How well do first-principles methods describe TlSe-type InGaSe2?

### Lattice constant a
| source | value | notes |
|---|---|---|
| measured | 8.051 Å | X-ray diffraction |
| DFT (r2SCAN) | 8.121 Å | calculated |
| rev-vdW-DF2 | 8.016 Å | calculated |

### Lattice constant c
| source | value | notes |
|---|---|---|
| measured | 6.317 Å | X-ray diffraction |
| rev-vdW-DF2 | 6.381 Å | calculated |
| DFT (r2SCAN) | 6.329 Å | calculated |